{"compound": "Mg2CdZnSeS3", "space_group": "No. 6", "method": "OFR2", "enthalpy of formation [eV/atom]": -1.10}
{"compound": "Ba2SrTe3", "space_group": "No. 164", "method": "r2SCAN0", "computed direct gap Eg,dir [eV]": 3.790}
{"compound": "HfZrRu2Sb2", "space_group": "No. 115", "system": "uniaxially strained by +2.4% along [110]", "method": "optB88-vdW", "volume per atom [Å³ per atom]": 21.5}
{"compound": "Al3InSnO8", "space_group": "No. 8", "method": "DFT (r2SCAN)", "enthalpy of formation [eV/atom]": -2.63}
{"compound": "ScPtLi2", "space_group": "P4/mmm", "system": "at 10 GPa", "method": "sX-LDA", "DOS near EF (about ±0.2 eV) [states/eV per atom]": 0.498, "average vF [10⁵ m/s]": 4.863}
{"compound": "SrCdAsI", "space_group": "No. 166", "system": "+2% biaxial strain parallel to (0001), zero out-of-plane strain", "method": "PET-OMat-S+D3(BJ) (machine-learned potential)", "frequency of the lowest Γ-point optical mode (negative values denote imaginary frequencies) [1/cm]": 26.61}
{"compound": "AuCu3Zn4", "space_group": "P4/mmm", "system": "+1.5% shear strain between [100] and [001]", "method": "DFT (r2SCAN)", "remark": "without LO-TO splitting", "top zone-centre optical mode [1/cm]": 211}
{"compound": "NbNiSi2", "space_group": "No. 129", "method": "optB86b-vdW", "DOS near EF (about ±0.2 eV) [states/eV per atom]": 0.697, "spin polarization near EF [%]": 0.59, "largest on-site spin moment [Bohr magnetons]": 0.147}
{"compound": "LaPtSb", "space_group": "F-43m", "method": "PET-OMAD-S (machine-learned potential)", "remark": "without LO-TO splitting", "top zone-centre optical mode [1/cm]": 148}
{"compound": "In3BSbPAs2", "space_group": "No. 8", "method": "hybrid DFT (HSE06)", "DOS near EF (about ±0.2 eV) [states/eV per atom]": 0.024}
{"compound": "Ir2CuPtAl4", "space_group": "No. 21", "method": "PET-OMat-S (machine-learned potential)", "enthalpy of formation [eV/atom]": -0.78}
{"compound": "AgLiCdO2", "space_group": "No. 12", "system": "using the NaLiCdO2 cell parameters", "method": "HISS", "computed direct gap Eg,dir [eV]": 1.999}
{"compound": "AgNi4Zn5", "space_group": "No. 123", "method": "DFT (r2SCAN)", "resistivity ρ at 300 K [μΩ·cm]": 5.3}
{"compound": "CdGaAlSe3Te", "space_group": "P1", "method": "GW (G0W0@r2SCAN)", "computed direct gap Eg,dir [eV]": 2.877}
{"compound": "NaSnAs", "space_group": "No. 186", "measured": "smallest direct gap 0.76 eV (powder, diffuse reflectance)", "method": "rev-vdW-DF2", "computed direct gap Eg,dir [eV]": 0.406}
{"compound": "CuAg2C3N3SeS2", "space_group": "No. 8", "method": "DFT (LDA)", "electron effective mass m* [mₑ]": 0.50}